First-principles data

Task: estimate the optB88-vdW result for trigonal In$_{2}$GaAs$_{2}$Sb [No. 164] (ε$_{biax}$ = -1.6% in the (0001) plane).
Answer: density of states within about 0.2 eV of the Fermi energy 0.480 states/eV per atom

Task: estimate the GGA-PBE result for orthorhombic MgCd$_{2}$STe$_{2}$ [No. 44] (ε$_{biax}$ = +3% in the (100) plane).
Answer: atomic volume 32.7 Å³ per atom

Task: estimate the r2SCAN+rVV10 result for orthorhombic GaB$_{2}$N$_{3}$ [No. 42] (remark: doubtful).
Answer: unit-cell edge length a 6.403 Å

Task: estimate the HSE06@PBE result for K2PdF6 [Fm-3m].
Answer: calculated band gap 4.42 eV

Q: What does LDA give for Zr2TiGeO8 [Cm] (+1% biaxial strain in the (100) plane) (remark: doubtful)?
A: The directional harmonic mean hole mass ⟨1/m$_{h}$*⟩⁻¹ is 6.872 m_0.

Q: What does GGA-PBEsol give for 2H-SiC [P63mc] (+2.25% shear strain between [1-100] and [0001])?
A: The min. optical phonon freq. at Γ (imag. as negative) is 253.2 cm-1, the average electronic part of the relative permittivity is 7.164 and the n$_{avg}$ (long-wavelength limit, mean over directions) is 2.677.
As measured, unstrained SiC (2H, P63mc) has an electronic permittivity of 6.84 (along c) and a refractive index of 2.6686 (at 500 nm).

Task: estimate the GGA-PBEsol result for monoclinic Pt$_{4}$Pd [No. 12].
Answer: unit-cell edge length a 9.170 Å, lattice parameter b 2.763 Å, length of lattice vector c 6.766 Å, density 19.74 g/cm3, mean nearest-neighbor separation 2.744 Å and conventional unit cell angle β 119.5 deg

Task: estimate the MACE-MPA-0 (machine-learned potential) result for orthorhombic In$_{2}$AlGaSb$_{2}$As$_{2}$ [No. 42].
Answer: min. optical phonon freq. at Γ (imag. as negative) 56.77 cm-1

Q: What does GGA-PBE give for rhombohedral Pt$_{3}$Pb$_{2}$TeS [No. 160] (ε$_{biax}$ = +1.5% in the (0001) plane)?
A: The total energy per atom referenced to zero strain is 1.127 meV per atom and the mean in-plane stress σ$_{∥}$ (positive = tensile) is 0.610 GPa.

Task: estimate the PBE+U result for rhombohedral Rb$_{2}$EuBe$_{2}$F$_{8}$ [No. 166].
Answer: magnetic moment per atom 0.54 μB per atom

Task: estimate the LDA result for tetragonal ScTaPd$_{6}$ [No. 123] (uniaxial strain ε = +4.5% along [001]) (remark: doubtful).
Answer: density of states within about 0.2 eV of the Fermi energy 0.227 states/eV per atom

Task: estimate the LAK result for tetragonal ThIr$_{2}$Si$_{2}$ [No. 129] (ε$_{biax}$ = +1.5% in the (001) plane).
Answer: density of states within about 0.2 eV of the Fermi energy 0.432 states/eV per atom

Task: estimate the GGA-PBE result for Zn2SSe [P-4m2] (-1% biaxial strain in the (001) plane).
Answer: atomic volume 21.7 Å³ per atom

Task: estimate the GGA-PBEsol result for monoclinic Mn$_{4}$FeNiB$_{4}$ [No. 12].
Answer: density 7.348 g/cm3, mean nearest-neighbor separation 1.964 Å, unit-cell edge length a 7.735 Å, lattice parameter b 3.044 Å, length of lattice vector c 7.772 Å and conventional unit cell angle β 111.2 deg

Q: What does CHGNet 0.3.0 (machine-learned potential) give for orthorhombic ordered In$_{0.5}$Ga$_{0.5}$N [No. 31]?
A: The atomic volume is 13.7 Å³ per atom.

Q: What does PET-OMat-S (machine-learned potential) give for tetragonal Th$_{2}$Zn [No. 140]?
A: The VRH shear modulus G is 25.36 GPa, the Hill Young's modulus E$_{H}$ is 67.57 GPa, the c$_{11}$ is 105.6 GPa, the c$_{12}$ is 57.51 GPa, the c$_{13}$ is 45.59 GPa and the c$_{33}$ is 98.01 GPa.

Q: What does GGA-PBEsol give for SbMnO3 [P63/mmc]?
A: The density is 5.860 g/cm3, the mean nearest-neighbor separation is 1.992 Å, the unit-cell edge length a is 3.561 Å and the mean Sb-site bond distance (CN = 6) is 2.300 Å.

Q: What does GGA-PBE give for cubic PbZrO$_{3}$?
A: The atomic volume is 14.8 Å³ per atom.
Measurements on PbZrO3 (Pbam) find a volume of 14.25 Å³/atom (300 K, diffraction).

Task: estimate the LDA result for tetragonal ordered Mg$_{0.4}$Zn$_{0.6}$O [No. 119] (uniaxial strain ε = -1.5% along [001]).
Answer: directional harmonic mean hole mass ⟨1/m$_{h}$*⟩⁻¹ 0.839 m_0

Q: What does revPBE give for a 2D sheet of SnSb$_{2}$S$_{2}$Te$_{2}$ (biaxial in-plane strain ε = -1%) (remark: doubtful)?
A: The electron affinity χ is 4.19 eV.

Task: estimate the PBE+D3(BJ) result for cubic InS [No. 225].
Answer: formation energy per atom -0.54 eV atom⁻¹
Measurements on InS (Pnnm) find a formation enthalpy of -138.1 kJ/mol, or -0.7157 eV/atom (298.15 K).

Task: estimate the GGA-PBEsol result for monoclinic HfVO$_{4}$ [No. 7] (ε$_{biax}$ = +1.5% in the (010) plane).
Answer: magnetic moment per atom 0.17 μB per atom

Q: What does PET-OMAD-S (machine-learned potential) give for MgZnO2 [P3m1]?
A: The atomic volume is 11.9 Å³ per atom.

Task: estimate the EAM (force field) result for tetragonal Fe$_{5}$Co$_{4}$Ni [No. 123].
Answer: atomic volume 11.4 Å³ per atom

Q: What does GGA-PBEsol give for cubic ScN (ε$_{biax}$ = -1% in the (001) plane)?
A: The min. optical phonon freq. at Γ (imag. as negative) is 280.5 cm-1.

Q: What does PET-MAD-S 1.6 (machine-learned potential) give for orthorhombic ordered Mg$_{0.625}$Cd$_{0.375}$S [No. 35]?
A: The min. optical phonon freq. at Γ (imag. as negative) is 54.42 cm-1.

Q: What does PET-OMAD-S (machine-learned potential) give for orthorhombic IrCu$_{2}$Al$_{3}$ [No. 65] (ε$_{biax}$ = +2.4% in the (001) plane)?
A: The atomic volume is 13.3 Å³ per atom.

Q: What does AM05 give for cubic TiO [No. 221]?
A: The K$_{0}$ is 224 GPa.

Task: estimate the HSE06 result for NbCl5 [P21/c].
Answer: calculated band gap 3.24 eV
As measured, NbCl5 (C2/m) has a band gap of 2.7 eV.

Task: estimate the GGA-PBEsol result for rhombohedral Mo$_{2}$CoPtSi$_{2}$ [No. 166].
Answer: density 8.850 g/cm3, mean nearest-neighbor separation 2.412 Å, unit-cell edge length a 4.169 Å, length of lattice vector c 18.78 Å and mean Pt-site bond distance (CN = 8) 2.514 Å

Task: estimate the GGA-PBEsol result for In2YAl3N6 [Cm] (+1% biaxial strain in the (001) plane).
Answer: total energy per atom referenced to zero strain 1.971 meV per atom and mean in-plane stress σ$_{∥}$ (positive = tensile) 2.489 GPa

Task: estimate the GGA-PBEsol result for trigonal AgCuI$_{2}$ [No. 156].
Answer: density 5.895 g/cm3, mean nearest-neighbor separation 2.642 Å, unit-cell edge length a 4.341 Å, length of lattice vector c 7.338 Å and mean I-site bond distance (CN = 4) 2.697 Å